DFT results

Compound, Symmetry, System, observed, Functional, Remark, Result
Cu2InGaO4, P-3m1, holes, -, r2SCAN with spin–orbit coupling, "The undoped crystal's own electrons and holes change the coefficient by 10 μV/K or more up to 10¹⁸ per cm³ at 600 K and up to 10¹⁹ at 900 K, and the second set's often at heavier doping and lower temperature too. Those values, of which some even have their sign reversed, hang on the gap, and on giving electrons and holes the same relaxation time. r2SCAN usually makes a gap too narrow. HSE06 gives these bands a gap of 1.86 eV", highest power factor over relaxation time (300 K) 52 ×10¹⁰ W/(m K² s); highest power factor over relaxation time (600 K) 78 ×10¹⁰ W/(m K² s); highest power factor over relaxation time (900 K) 90 ×10¹⁰ W/(m K² s)
tetragonal In2AlP3, I-4m2, -, -, DFT (r2SCAN), -, percent change of axes for 1 percent of volume (a) 0.33; percent change of axes for 1 percent of volume (c) 0.34
hexagonal Nb4GaC3, P63/mmc, -, -, DFT (r2SCAN), -, resistivity at 300 K (a) 30 μΩ cm; resistivity at 300 K (c) 58 μΩ cm
CaPtAs, I41md, -, -, DFT (r2SCAN), -, percent change of axes for 1 percent of volume (a) 0.47; percent change of axes for 1 percent of volume (c) 0.07
monoclinic SrLaI4, C2/c, -, -, r2SCAN with spin–orbit coupling, "The undoped crystal's own electrons and holes change the coefficient by 10 μV/K or more up to 10²⁰ per cm³ at 300 K, up to 10²⁰ at 600 K and up to 10²⁰ at 900 K, and the second set's often at heavier doping and lower temperature too. Those values hang on the overlap, and on giving electrons and holes the same relaxation time. r2SCAN can close a real gap", "undoped Seebeck coefficient (third, 300 K) -13 μV/K; undoped Seebeck coefficient (third, 600 K) -25 μV/K; undoped Seebeck coefficient (third, 900 K) -76 μV/K"
monoclinic KBN2H6, P21, holes in the valence band, -, HSE06 with spin–orbit coupling, "The holes are so heavy that they may hop rather than move in bands, which the calculation assumes", Seebeck coefficient at 900 K (doping 1e+18 per cm³) 861 μV/K; Seebeck coefficient at 900 K (doping 1e+19 per cm³) 662 μV/K; Seebeck coefficient at 900 K (doping 1e+20 per cm³) 464 μV/K; Seebeck coefficient at 900 K (doping 1e+21 per cm³) 265 μV/K
tetragonal Ag2CdSiSe4, I-42m, -, -, r2SCAN+rVV10 and r2SCAN, -, largest longitudinal e 0.26 C/m²; largest longitudinal d 8.4 pC/N; largest shear d 16.6 pC/N; size of hydrostatic d 0.0 pC/N; largest longitudinal g 89.9 mV m/N; largest thickness coupling k2 0.9 %
rhombohedral Zn3InAlSe6, R3, negative charge carriers (e⁻), -, r2SCAN with spin–orbit coupling, -, "highest power factor over relaxation time (with a coefficient of at least 100 microvolt per K, 900 K) 8.0 ×10¹⁰ W/(m K² s)"
orthorhombic calcium chromite (CaCr2O4), Pmmn, evaluated at temperature T = 300 K, -, r2SCAN+U, -, lattice thermal conductivity 19 W/(m K); isotopically pure lattice thermal conductivity 20 W/(m K); lattice thermal conductivity in 100 nm grains 11 W/(m K); lattice thermal diffusivity 7.4 mm²/s; isochoric heat capacity 2.61 MJ/(m³ K); heat capacity weighted anharmonic linewidth percent of frequency 0.73
CdIn2SnAs4, I-42m, holes, -, r2SCAN with spin–orbit coupling, "The undoped crystal's own electrons and holes change the coefficient by 10 μV/K or more up to 10¹⁹ per cm³ at 300 K, up to 10¹⁹ at 600 K and up to 10²⁰ at 900 K, and the second set's often at heavier doping and lower temperature too. Those values, of which some even have their sign reversed, hang on the gap, and on giving electrons and holes the same relaxation time. r2SCAN usually makes a gap too narrow. HSE06 gives these bands a gap of 0.30 eV", Seebeck coefficient at 600 K (doping 1e+18 per cm³) -44 μV/K; Seebeck coefficient at 600 K (doping 1e+19 per cm³) 175 μV/K; Seebeck coefficient at 600 K (doping 1e+20 per cm³) 184 μV/K; Seebeck coefficient at 600 K (doping 1e+21 per cm³) 79 μV/K
monoclinic B8O, Cm, negative charge carriers (e⁻), -, HSE06 with spin–orbit coupling, -, highest power factor over relaxation time (300 K) 12 ×10¹⁰ W/(m K² s); highest power factor over relaxation time (600 K) 26 ×10¹⁰ W/(m K² s); highest power factor over relaxation time (900 K) 37 ×10¹⁰ W/(m K² s)
monoclinic Sr6Te3Se2S, C2/m, evaluated at temperature T = 600 K, -, r2SCAN+rVV10, -, frequency below which heat is carried (50%) 47 cm-1; frequency below which heat is carried (90%) 103 cm-1
tetragonal lithium monosilicide (LiSi), I41/a, negative charge carriers (e⁻), -, r2SCAN with spin–orbit coupling, "The undoped crystal's own electrons and holes change the coefficient by 10 μV/K or more up to 10¹⁹ per cm³ at 300 K, up to 10²⁰ at 600 K and up to 10²⁰ at 900 K, and the second set's often at heavier doping and lower temperature too. Those values hang on the gap, and on giving electrons and holes the same relaxation time. r2SCAN usually makes a gap too narrow. HSE06 gives these bands a gap of 0.23 eV", Seebeck coefficient at 300 K (doping 1e+18 per cm³) -84 μV/K; Seebeck coefficient at 300 K (doping 1e+19 per cm³) -196 μV/K; Seebeck coefficient at 300 K (doping 1e+20 per cm³) -120 μV/K; Seebeck coefficient at 300 K (doping 1e+21 per cm³) -45 μV/K
wurtz-stannite Cu2MnSiS4, -, -, -, DFT (r2SCAN), -, highest mode slope 6.5 cm-1/GPa; highest mode Gruneisen parameter 1.03; least Gruneisen parameter of modes from 50 cm-1 -1.8; bulk modulus 81 GPa
monoclinic AgPdF3, P21/m, evaluated at temperature T = 300 K, -, DFT (r2SCAN), -, median speed (heat carriers along the best direction) 1.7 km/s; median lifetime (heat carriers along the best direction) 1.4 ps
orthorhombic TaNiB2, Pnma, holes in the valence band, -, HSE06 with spin–orbit coupling, -, Seebeck coefficient at 900 K (doping 1e+18 per cm³) 11 μV/K; Seebeck coefficient at 900 K (doping 1e+19 per cm³) 11 μV/K; Seebeck coefficient at 900 K (doping 1e+20 per cm³) 11 μV/K; Seebeck coefficient at 900 K (doping 1e+21 per cm³) 13 μV/K
orthorhombic Zr3Ga5, Cmcm, -, -, DFT (r2SCAN), -, plasma energy 3.1 eV; root mean square Fermi speed 0.44 ×10⁶ m/s; coupling weighted logarithmic mean phonon energy 16 meV; coupling weighted root mean square phonon energy 18 meV; lambda times mean square phonon energy 110 meV²; phonon energy below which half of lambda lies 16 meV
CsTcO4, Pnma, electrons, -, r2SCAN with spin–orbit coupling, "The electrons are so heavy that they may hop rather than move in bands, which the calculation assumes", Seebeck coefficient at 900 K (doping 1e+18 per cm³) -846 μV/K; Seebeck coefficient at 900 K (doping 1e+19 per cm³) -647 μV/K; Seebeck coefficient at 900 K (doping 1e+20 per cm³) -449 μV/K; Seebeck coefficient at 900 K (doping 1e+21 per cm³) -251 μV/K
orthorhombic Sc4AsP3, Cmmm, -, -, DFT (r2SCAN), -, phonon energy below which half of the resistivity at 77 K lies 25 meV
monoclinic CoVO4, C2/m, -, -, r2SCAN+U, -, rms displacement along one axis at 298 K (Co) 0.051 Å; rms displacement along one axis at 298 K (V) 0.056 Å; rms displacement along one axis at 298 K (O) 0.074 Å
monoclinic lithium metaplumbate (Li2PbO3), C2/c, negative charge carriers (e⁻), -, r2SCAN with spin–orbit coupling, -, Seebeck coefficient at 900 K (doping 1e+18 per cm³) -525 μV/K; Seebeck coefficient at 900 K (doping 1e+19 per cm³) -328 μV/K; Seebeck coefficient at 900 K (doping 1e+20 per cm³) -150 μV/K
ZnS, P3m1, -, "ZnS (F-43m): static permittivity = 8.9 (300 K, oscillator fit to infrared reflectivity)", DFT (r2SCAN), -, static permittivity 8.5
monoclinic SrNi2O4, P21/m, -, -, r2SCAN+U, -, net moment 0.29 μB per atom
NaErSe2, R-3m, at 600 K, -, DFT (r2SCAN), -, frequency below which heat is carried (50%) 63 cm-1; frequency below which heat is carried (90%) 133 cm-1
double perovskite La2MgRhO6, -, -, -, DFT (r2SCAN), -, "rms displacement at 298 K (Rh, a) 0.052 Å; rms displacement at 298 K (Rh, b) 0.054 Å; rms displacement at 298 K (Rh, c) 0.053 Å; rms displacement at 298 K (O, a) 0.082 Å; rms displacement at 298 K (O, b) 0.086 Å; rms displacement at 298 K (O, c) 0.083 Å"
orthorhombic tungsten digermanide (WGe2), Pnma, holes in the valence band, -, HSE06 with spin–orbit coupling, -, highest power factor over relaxation time (300 K) 2.0 ×10¹⁰ W/(m K² s); highest power factor over relaxation time (600 K) 6.3 ×10¹⁰ W/(m K² s); highest power factor over relaxation time (900 K) 9.7 ×10¹⁰ W/(m K² s)
monoclinic palladium pyrophosphate (Pd2P2O7), C2/c, -, -, DFT (r2SCAN), -, highest polar longitudinal frequency 1210 cm-1
rhombohedral Sr6Ni5O15, R32, -, -, r2SCAN+U, -, isochoric specific heat at 298 K 0.478 J/(g K)
orthorhombic CsSmZnTe3, Cmcm, -, -, r2SCAN+rVV10, -, nearest neighbours (Zn–Te) 2.64 Å; nearest neighbours (Sm–Te) 3.10 Å; nearest neighbours (Cs–Te) 3.80 Å
K2Mg(SO4)2·6H2O, P21/c, -, -, DFT (r2SCAN), -, static permittivity 5.2
LuN, Fm-3m, -, "LuN (Fm-3m): highest zone-centre phonon = 273 cm⁻¹ (film, far-infrared FTIR)", DFT (r2SCAN), without LO-TO splitting, top optical phonon 226 cm⁻¹
rhombohedral Tl2PbCr2O8, R-3m, negative charge carriers (e⁻), -, HSE06 with spin–orbit coupling, -, Seebeck coefficient at 900 K (doping 1e+18 per cm³) -703 μV/K; Seebeck coefficient at 900 K (doping 1e+19 per cm³) -505 μV/K; Seebeck coefficient at 900 K (doping 1e+20 per cm³) -308 μV/K; Seebeck coefficient at 900 K (doping 1e+21 per cm³) -128 μV/K